At the r2SCAN level, MgTi4N5 (Immm) shows a magnetic moment of 0.00 Bohr magnetons per atom. According to r2SCAN, NaGaH3 (P21/c) has a ΔH_f of -0.18 eV per atom. At the r2SCAN level, the zinc-blende AlN(110) surface shows a valence band maximum below the vacuum level of 5.81 eV. Experiment gives AlN (P63mc) an ionisation energy of 9.5 eV (air-exposed epitaxial film, unchanged after sputter and anneal, synchrotron ARUPS). At the derived from the RPA on the volume (on r2SCAN's orbitals) level, Pt₂Th (I4/mmm) shows a RPA partial density of Th of 6.14 g/cm3. At the r2SCAN level, Mg₂GeO₄ (P3̄m1) shows a V/N of 11.0 Å^3/atom. Experiment gives Mg2GeO4 (Fd-3m) a volume of 10.01 Å³/atom (diffraction). According to r2SCAN, 6H-A NiBa₃Sb₂O₉ has a shear modulus of elasticity of 55 GPa and a modulus of elasticity in tension of 142 GPa. At the derived from diffusion Monte Carlo on cohesion (with LDA's fixed nodes) and from the RPA on formation and cohesion (on r2SCAN's orbitals) level, Mg₃NF₃ (Pm3̄m) shows an amount by which the random phase approximation underestimates the cohesive energy of 0.17 eV per atom. At the r2SCAN level, ZrCu₂Li₂Se₄ (C2/m) shows a ΔH_f of -1.06 eV per atom.